[PBEsol] Ta2AlC MAX phase in P6_3/mmc, No. 194, (11-20) in-plane biaxial strain of -3%, no out-of-plane cell relaxation (remark: without LO-TO splitting): highest zone-center phonon frequency = 738 cm-1
[PBEsol] HfTaSi in Ima2, No. 46, in the HfZrSi lattice: density of states within about 0.2 eV of the Fermi level = 0.589 states/eV per atom
[HISS] Sr2La2O2Te3 in C2/m: computed band gap = 1.9 eV
[r2SCAN+D3(BJ)] Hf3S4Se2 in P3m1, No. 156: lowest optical phonon at the zone centre (negative if imaginary) = 18.46 cm⁻¹
[r2SCAN+SOC] Pt4Ge4TeS3 in R3: hole mass (harmonic mean over directions) = 0.332 m_e, energy of mixing from PtGeTe and PtGeS in the P213 structure = 53.26 meV/atom
[HSE06] PdPtH6 in R-3: volume = 9 Å³/atom
[PBEsol] Al5PSb4 in Imm2, No. 44: bulk modulus = 58 GPa
[r2SCAN] Ca3Zn2P4 in C2/m, No. 12: volume = 20 Å³/atom
[GW (G0W0@r2SCAN)] CdSiS3 in R-3, No. 148, in the ZnSiS3 lattice: computed smallest direct gap = 2.588 eV
[PBEsol] MgAu2S4 in I4_1/a, No. 88 (remark: doubtful): static dielectric constant = 24
[r2SCAN] InScB2N4 in I-42m, No. 121: density = 5.070 g/cm³, mean distance to the nearest neighbour = 1.770 Å, lattice constant a = 4.079 Å, lattice constant c = 9.345 Å, mean distance from the Sc site to its 4 nearest neighbours = 2.050 Å
[rVV10] IBr in P21/c: volume = 37 Å³/atom
[r2SCAN] Mg3ZnO4 in C2/m, No. 12, pressurized to 3 GPa: lattice constant a = 9.829 Å, lattice constant b = 2.967 Å, lattice constant c = 5.135 Å, density = 4.557 g/cm³, mean distance to the nearest neighbour = 2.087 Å, shortest distance from Mg to its first shell of neighbours = 2.079 Å
[LDA] Zn2Al2Se5 in P-3m1, No. 164: computed band gap = 0.3 eV
[HISS] Zr3MnO in Pm-3m, No. 221: density of states within about 0.2 eV of the Fermi level = 0.502 states/eV per atom, spin polarisation near the Fermi level = -31.88 %, largest spin moment on one atom = 4.528 μB
[PBEsol] In2Ga3As2Sb3 in R3m, +1% biaxial strain in the (10-10) plane, other dimensions held: energy relative to the unstrained cell = 2.095 meV/atom, mean in-plane stress, positive in tension = 1.177 GPa
[PBEsol] TiZrSn2Bi2 in P4mm: elastic constant C33 = 167.0 GPa, elastic constant C44 = 53.70 GPa, Poisson's ratio (Hill average) = 0.232, longitudinal speed of sound in a polycrystal = 4.170 km/s, transverse speed of sound in a polycrystal = 2.462 km/s, elastic Debye temperature = 284.0 K
[HISS] γ-TiAl in P4/mmm, -1% uniaxial strain along [001]: computed band gap = 0.0 eV; vs expt.: unstrained TiAl (phase not stated): band gap 0 eV (metallic, no gap)
[PBEsol] Pb3CdTe4 in Cmmm: shear modulus (Hill average) = 21.32 GPa, Young's modulus (Hill average) = 55.56 GPa, Poisson's ratio (Hill average) = 0.303, longitudinal speed of sound in a polycrystal = 3.046 km/s, transverse speed of sound in a polycrystal = 1.619 km/s, elastic Debye temperature = 170.1 K
[HSE06] RbBeAs in P-6m2, No. 187: formation energy = -0.4 eV/atom
[MS2] YMgAl in Imma: volume = 23 Å³/atom
[r2SCAN-L] K2SeI4 in I4/mmm, No. 139: mean electron effective mass = 0.52 m_e
[r2SCAN] MgNiCuZn in F-43m, at 5 GPa: computed band gap = 0.0 eV
[r2SCAN] chalcopyrite AgGaS2 in I-42d: volume = 22 Å³/atom; vs expt.: volume 21.30 Å³/atom (diffraction)
[HSE06] Fe6SnGe in P4/mmm, No. 123: formation energy = -0.1 eV/atom
[AM05] La2LuSnN in P4/mmm: volume = 24 Å³/atom
[r2SCAN] VCrPt4 in Pmmm, No. 47, uniaxial ε_[010] = +3%, ε_⊥ = 0 (remark: doubtful): density of states within about 0.2 eV of the Fermi level = 0.801 states/eV per atom, spin polarisation near the Fermi level = 21.81 %, largest spin moment on one atom = 3.018 μB, energy relative to the unstrained cell = 12.66 meV/atom, uniaxial stress, positive in tension = 8.832 GPa
[HSE03] PtIrCu2 in Fm-3m: computed band gap = 0.0 eV
[r2SCAN+D3(BJ)-ATM] Ca4Bi2O in I4/mmm, No. 139: volume = 26 Å³/atom
[MACE-MPA-0 (machine-learned potential)] CdInGaSe2Te2 in C2, No. 5, pressurized to 1 GPa: volume = 31 Å³/atom
[HSE06] InAl2B2N5 in Imm2, +3% uniaxial strain along [001], other dimensions held: computed smallest direct gap = 3.298 eV, energy relative to the unstrained cell = 11.71 meV/atom, uniaxial stress, positive in tension = 13.57 GPa
[rev-vdW-DF2] Al2SSe2 in I4_1md, No. 109: hole mass (harmonic mean over directions) = 0.492 m_e, shear modulus (Hill average) = 11.11 GPa, Young's modulus (Hill average) = 29.47 GPa, energy relative to the Imm2 structure = 45.55 meV/atom, Poisson's ratio (Hill average) = 0.327